First-principles data

We ran DFT-r2SCAN on cubic ScHfRu2 (space group Fm-3m) and found that its volume is 16.5 A^3/atom.
Experiment gives Ag3AuTe2 (I4132) a volume of 23.30 Å³/atom (diffraction). When petzite (Ag3AuTe2) is calculated with r²SCAN+rVV10, the volume is 23.3 A^3/atom.
Measurements on NiO (Fm-3m) find a volume of 9.11 Å³/atom (diffraction). We ran DFT-r2SCAN on NiO (space group Fm-3m) and found that its volume is 9.0 A^3/atom.
When Sr2CuTeO6 (I4/m) is measured, the volume is 12.49 Å³/atom (diffraction). When Sr2CuTeO6 (space group I4/m) is calculated with DFT-HSE06, the volume is 12.5 A^3/atom.
We ran r²SCAN+rVV10 on orthorhombic KPd3Te4 (space group Fmm2) and found that its volume is 29.3 A^3/atom.
When triclinic Y36W5SeO72 (space group P-1) is calculated with DFT-r2SCAN, the volume is 13.4 A^3/atom.
When LiBiF4 (I41/a) is measured, the volume is 13.25 Å³/atom (diffraction). When tetragonal LiBiF4 (space group I41/a) is calculated with r²SCAN+rVV10, the volume is 12.8 A^3/atom.
When Zr (P63/mmc) is measured, the volume is 23.28 Å³/atom (diffraction). When hcp Zr (no spin) is calculated with DFT-r2SCAN, the volume is 23.5 A^3/atom.